Lattice constant a, by material and method

### rhombohedral Cr2S3
| source | value | notes |
|---|---|---|
| r2SCAN meta-GGA | 5.954 Å | calculated |
| DFT (PBE) | 5.919 Å | calculated |
| lab | 5.937 Å | β (hR10) |
| lab | 5.939 Å | rhombohedral |
| lab | 5.938 Å | rhombohedral |
| lab | 5.94 Å | - |

### Sb2Ge3O9 (P63/m)
| source | value | notes |
|---|---|---|
| r2SCAN+D3(BJ) | 7.058 Å | calculated |
| lab | 7.082 Å | diffraction |

### V2Co21B6 (Fm-3m)
| source | value | notes |
|---|---|---|
| DFT (PBE) | 10.4 Å | calculated |
| lab | 10.486 Å | Cr23C6 type (tau) |

### SbCu (P63/mmc)
| source | value | notes |
|---|---|---|
| r2SCAN meta-GGA | 4.181 Å | calculated |
| lab | 3.874 Å | NiAs type, 298 K |

### La2In (P63/mmc)
| source | value | notes |
|---|---|---|
| r2SCAN meta-GGA | 5.638 Å | calculated |
| DFT (PBEsol) | 5.542 Å | calculated |
| lab | 5.636 Å | powder |

### Ca2Nb2O7 (Fd-3m)
| source | value | notes |
|---|---|---|
| DFT (PBEsol) | 10.4 Å | calculated |
| HSE06 hybrid DFT | 10.41 Å | calculated |
| r2SCAN meta-GGA | 10.44 Å | calculated |
| lab | 10.34 Å | diffraction |

### Na2Fe2OS2 (I4/mmm)
| source | value | notes |
|---|---|---|
| r2SCAN meta-GGA | 4.005 Å | calculated |
| lab | 4.042 Å | powder diffraction |
| lab | 4.032 Å | synchrotron X-ray and neutron powder diffraction |

### YRu4Sn6 (I-42m)
| source | value | notes |
|---|---|---|
| r2SCAN meta-GGA | 6.867 Å | calculated |
| lab | 6.84 Å | - |

### Li2AgGe (R-3m)
| source | value | notes |
|---|---|---|
| DFT (PBE) | 4.48 Å | calculated |
| lab | 4.442 Å | 150 K, diffraction |

### RbMnSb (P4/nmm)
| source | value | notes |
|---|---|---|
| DFT (PBEsol) | 4.565 Å | calculated |
| rev-vdW-DF2 | 4.608 Å | calculated |
| lab | 4.733 Å | diffraction |
| lab | 4.717 Å | powder, 9.9 K, neutron diffraction |

### Ti3P-type Nb3Si (P42/n)
| source | value | notes |
|---|---|---|
| r2SCAN meta-GGA | 10.23 Å | calculated |
| lab | 10.21 Å | Ti3P type |

### alpha-NaFeO2-type NaInO2 (R-3m)
| source | value | notes |
|---|---|---|
| DFT (PBE) | 3.287 Å | calculated |
| lab | 3.235 Å | rhombohedral delafossite, hexagonal setting |

### fluorite CdF2 (Fm-3m)
| source | value | notes |
|---|---|---|
| DFT-LDA | 5.296 Å | calculated |
| DFT (PBE) | 5.489 Å | calculated |
| PBE0 | 5.413 Å | calculated |
| rev-vdW-DF2 | 5.425 Å | calculated |
| DFT (PBEsol) | 5.393 Å | calculated |
| lab | 5.388 Å | cubic |
| lab | 5.411 Å | fluorite |

### Cs2PdF6 (Fm-3m)
| source | value | notes |
|---|---|---|
| r2SCAN meta-GGA | 8.985 Å | calculated |
| DFT (PBEsol) | 8.941 Å | calculated |
| HSE06 hybrid DFT | 9.131 Å | calculated |
| lab | 9 Å | diffraction |

### Fe5B2Si (I4/mcm)
| source | value | notes |
|---|---|---|
| DFT (PBE) | 5.507 Å | calculated |
| r2SCAN meta-GGA | 5.544 Å | calculated |
| DFT-LDA | 5.412 Å | calculated |
| DFT (PBEsol) | 5.465 Å | calculated |
| lab | 5.541 Å | tetragonal Cr5B3 type, 20 K, powder XRD |
| lab | 5.54 Å | Cr5B3 type |

### cubic ZnIn2S4
| source | value | notes |
|---|---|---|
| DFT (PBEsol) | 10.58 Å | calculated |
| r2SCAN meta-GGA | 10.64 Å | calculated |
| DFT (PBE) | 10.74 Å | calculated |
| lab | 10.59 Å | spinel, prepared at 40 kbar and 670 K, quenched |
| lab | 10.622 Å | - |